DFT results

Task: estimate the r2SCAN+D4 result for Sr2Au4ZnAgAl4 (C2/m).
Answer: DOS within ~0.4 eV of E_F 0.300 states/eV per atom

Q: What does r2SCAN meta-GGA give for Mg2Y2AgAu3 (I4mm)?
A: The DOS within ~0.4 eV of E_F is 0.484 states/eV per atom, the largest normal-mode wavenumber at the simulation cell's Brillouin-zone center is 228.2 1/cm and the alloy formation enthalpy from the P4/mmm parent compounds MgYAu₂ and MgYAg₂ is -7.450 meV/atom.

Q: What does r2SCAN+D4 give for monoclinic SrMgAg₂In₂ (C2/m)?
A: The DOS within ~0.4 eV of E_F is 0.385 states/eV per atom.

Task: estimate the N12 result for hexagonal close-packed Pd.
Answer: DOS within ~0.4 eV of E_F 1.960 states/eV per atom, polarization-averaged intraband plasma energy 6.297 eV, Drude plasma energy ħω_p along the c axis 6.315 eV, direction-averaged ρλ 4.234 10⁻¹⁶ Ω m², in-plane ρλ product 4.031 10⁻¹⁶ Ω m² and ρλ figure of merit for c-axis transport 4.708 10⁻¹⁶ Ω m²
When Pd (Fm-3m) is measured, the plasma energy is 5.67 eV (from infrared Drude fit, optical) and the plasma energy is 5.46 eV (Drude fit by eye to infrared optical constants).

Task: estimate the OFR2 result for δ-TiCu (P4/mmm) (remark: doubtful: the cells may be in different spin or electronic states, so their differences needn't come from the stated change).
Answer: DOS within ~0.4 eV of E_F 1.169 states/eV per atom

Task: estimate the HSE12s result for orthorhombic SrAg₂GeSi (Fmm2).
Answer: DOS within ~0.4 eV of E_F 0.270 states/eV per atom

Q: What does HSEsol give for orthorhombic TaSn (Cmmm)?
A: The DOS within ~0.4 eV of E_F is 0.408 states/eV per atom.

Q: What does HSE06 hybrid DFT give for monoclinic Ni₄NbWAl₆ (C2/m) (on the lattice of Ti4NbWAl6)?
A: The DOS within ~0.4 eV of E_F is 0.392 states/eV per atom.

Q: What does DFT (PBEsol) give for Nb2MoRu9 (P-3m1)?
A: The DOS within ~0.4 eV of E_F is 1.042 states/eV per atom, the G_H is 153.4 GPa, the aggregate Young's modulus Y (VRH) is 394.2 GPa, the largest normal-mode wavenumber at the simulation cell's Brillouin-zone center is 227.0 1/cm, the alloy formation enthalpy from the Pm-3m parent compounds NbRu₃ and MoRu₃ is -1.471 meV/atom and the Poisson's ratio (Voigt–Reuss–Hill average) is 0.285.

Q: What does HSE06+D3(BJ) give for trigonal TiSn₃S₆Te₂ (P3m1)?
A: The DOS within ~0.4 eV of E_F is 0.145 states/eV per atom.

Q: What does SOGGA give for orthorhombic TiNbMnRu (Cmm2)?
A: The DOS within ~0.4 eV of E_F is 0.388 states/eV per atom.

Task: estimate the HSE06 hybrid DFT result for Sr5CaAg4Zn2 (C2/m).
Answer: DOS within ~0.4 eV of E_F 0.688 states/eV per atom

Q: What does HSE06 hybrid DFT give for In6Bi3Te2Se (C2/m)?
A: The DOS within ~0.4 eV of E_F is 0.334 states/eV per atom.

Task: estimate the HSE06 hybrid DFT result for monoclinic SnSi₄C (Cm).
Answer: DOS within ~0.4 eV of E_F 0.160 states/eV per atom

Task: estimate the HSE12s result for tetragonal Hf₂SiAsTe₂ (P-4m2).
Answer: DOS within ~0.4 eV of E_F 0.202 states/eV per atom

Q: What does r2SCAN meta-GGA give for tetragonal Hf₃VPt₄ (I4mm)?
A: The DOS within ~0.4 eV of E_F is 0.822 states/eV per atom and the largest normal-mode wavenumber at the simulation cell's Brillouin-zone center is 222.5 1/cm.

Task: estimate the DFT (PBEsol) result for Pb6S5 (C2/m) (+2% biaxial strain in the (001) plane, other dimensions held).
Answer: DOS within ~0.4 eV of E_F 0.203 states/eV per atom, total energy per atom referenced to zero strain 6.104 meV/atom and average in-plane normal stress (+ tensile, − compressive) 1.763 GPa

Task: estimate the r2SCAN meta-GGA result for CGe9Si2 (P3m1).
Answer: DOS within ~0.4 eV of E_F 0.075 states/eV per atom

Task: estimate the AM05 result for tetragonal Mg₃Y₂Mn (P4/mmm).
Answer: DOS within ~0.4 eV of E_F 0.986 states/eV per atom, spin polarization near E_F -12.23 % and largest atomic spin magnetic moment 3.605 Bohr magnetons

Task: estimate the HSE06 hybrid DFT result for orthorhombic IrGaO₄ (Cmmm).
Answer: DOS within ~0.4 eV of E_F 0.313 states/eV per atom

Q: What does DFT (PBEsol) give for orthorhombic Nb₂Pd₃Pt₃ (C222)?
A: The DOS within ~0.4 eV of E_F is 0.529 states/eV per atom, the G_H is 108.2 GPa, the aggregate Young's modulus Y (VRH) is 284.3 GPa, the largest normal-mode wavenumber at the simulation cell's Brillouin-zone center is 216.3 1/cm, the alloy formation enthalpy from the I4/mmm parent compounds NbPd₃ and NbPt₃ is -14.04 meV/atom and the Poisson's ratio (Voigt–Reuss–Hill average) is 0.314.

Q: What does DFT (PBEsol) give for Sr2NiAgSi6 (Amm2)?
A: The DOS within ~0.4 eV of E_F is 0.307 states/eV per atom, the G_H is 49.22 GPa, the aggregate Young's modulus Y (VRH) is 124.5 GPa, the largest normal-mode wavenumber at the simulation cell's Brillouin-zone center is 373.0 1/cm, the alloy formation enthalpy from the I4mm parent compounds SrAgSi₃ and SrNiSi₃ is -7.266 meV/atom and the Poisson's ratio (Voigt–Reuss–Hill average) is 0.265.

Task: estimate the HSE06 hybrid DFT result for monoclinic Ca₂O₂Cl₃ (C2/m).
Answer: DOS within ~0.4 eV of E_F 0.287 states/eV per atom

Task: estimate the DFT-LDA result for monoclinic ZrPb₂ (P2₁/m).
Answer: DOS within ~0.4 eV of E_F 0.442 states/eV per atom